A (110) slab of CdZnS2 (Pmn2_1) (10.2 Å film) was studied in r2SCAN+rVV10+SOC, where its theoretical minimum direct energy gap equals 2.190 eV.
As measured, BaH2TeO2F4 (Pmn21) has an optical gap of 5.9 eV. Within r2SCAN+D3(BJ)-ATM, BaH2TeO2F4 (Pmn21) is found to have a theoretical minimum direct energy gap of 5.493 eV.
Within LDA, a sheet of ZrSn2Se6 (P-31m) (1 layer) is found to have a theoretical minimum direct energy gap of 0.523 eV.
Within GW (G0W0 from PBE), InAl4As2Sb3 (Cm) is found to have a theoretical minimum direct energy gap of 1.464 eV.
Within GGA-PBEsol, a (001) slab of tetragonal Na3SbS4 (10.8 Å film) is found to have a theoretical minimum direct energy gap of 2.047 eV.
Within HISS+SOC, CaLa2ZrO6 (R-3) is found to have a theoretical minimum direct energy gap of 6.744 eV.
A (010) slab of Sr2Sc2O5 (C2/m) (6.2 Å film) was studied in HISS, where its theoretical minimum direct energy gap equals 4.555 eV.
Within GGA-PBEsol, a (100) slab of In4GaNAs4 (I-4) (4.5 Å film) (remark: doubtful: the gap is so narrow that the bands may be crossed or inverted) is found to have a theoretical minimum direct energy gap of 0.446 eV.
A sheet of RhBr3 (C2/m) (4 layers) was studied in rVV10, where its theoretical minimum direct energy gap equals 1.088 eV.
Within HISS, a (100) slab of NaHgPS4 (I-4) (15.9 Å film) (remark: doubtful: the cells may differ in a second way, such as a distortion that only some of them made, so their differences needn't come from the stated change) is found to have a theoretical minimum direct energy gap of 3.911 eV.
Within sX-LDA, AgCuAl2S4 (I-42m) is found to have a theoretical minimum direct energy gap of 2.433 eV.
A (11-20) slab of In2GaNSb2 (P3m1) (6.2 Å film) was studied in r²SCAN, where its theoretical minimum direct energy gap equals 0.626 eV.
The (110) surface of Ba2CdAsBi (Cmc21) (4.6 Å film) was studied in HISS, where its theoretical minimum direct energy gap equals 1.326 eV.
A (100) slab of PbHg4Se5 (Imm2) (6.6 Å film) was studied in HISS, where its theoretical minimum direct energy gap equals 1.700 eV.
Within HSE, the (100) surface of AuTlS2 (P4/mbm) (11.1 Å film) is found to have a theoretical minimum direct energy gap of 1.388 eV.
Within PBEsol+D3(BJ), a (100) slab of Na2ZnPH (P2_1/m) (17.9 Å film) is found to have a theoretical minimum direct energy gap of 1.170 eV.
Within HISS, Pb3SnSe4 (I4/mmm) is found to have a theoretical minimum direct energy gap of 0.283 eV.
A (11-20) slab of InGaNAs (R3m) (3.7 Å film) was studied in HISS, where its theoretical minimum direct energy gap equals 2.664 eV.
In the lab, bulk AgI (wurtzite, P63mc) shows a band gap of 2.8 eV (300 K). A sheet of 4H-AgI (1 layer) was studied in r²SCAN, where its theoretical minimum direct energy gap equals 2.542 eV.
Within HSE12s, MgB4 (Pnma) is found to have a theoretical minimum direct energy gap of 1.052 eV.
Within TASK, ZrPt2Se5Te (Cm) is found to have a theoretical minimum direct energy gap of 0.965 eV.
Sb4STe5 (C2/m) was studied in N12-SX, where its theoretical minimum direct energy gap equals 0.308 eV.
Within LDA, ZrRhAs (F-43m) is found to have a theoretical minimum direct energy gap of 1.221 eV.
Within N12-SX, the (010) surface of LiCNS (Pnma) (5.4 Å film) (remark: doubtful: the cells may differ in a second way, such as a distortion that only some of them made, so their differences needn't come from the stated change) is found to have a theoretical minimum direct energy gap of 5.141 eV.